First-principles data

compound; symmetry; system; expt.; method; result
Bi2SbTe (11-20); R-3m; slab thickness = 9.2 Å; -; DFT-HSE06; work function 4.25 eV
TlSe-type KInS2; I4/mcm; -; KInS2 (C2/c): volume 27.91 Å³/atom (diffraction); DFT-PBEsol; volume 24.8 Å³/atom
Ni4Co2AuIn3; Pm; -; -; DFT-HSE06; net moment 0.62 μB/atom
KNaTeBr6 (11-20); P312; slab thickness = 7.3 Å; -; r2SCAN+rVV10; ionization energy 6.74 eV
MgHg2ZnTe4; R3m; -; -; DFT-r2SCAN; volume 33.3 Å³/atom
BaInSb; Pnma; bismuth atom occupying an antimony lattice site, 1-in-8 replacement; -; DFT-PBEsol; substitution energy 0.28 eV
NiCu2Sn4 (010); C2/m; slab thickness = 10.3 Å; -; DFT-PBEsol; calculated band gap 0.00 eV
La4PdAg3; P4/mmm; platinum atom occupying a silver lattice site (14-fold site), 1-in-12 replacement; -; DFT-PBEsol; substitution energy -1.69 eV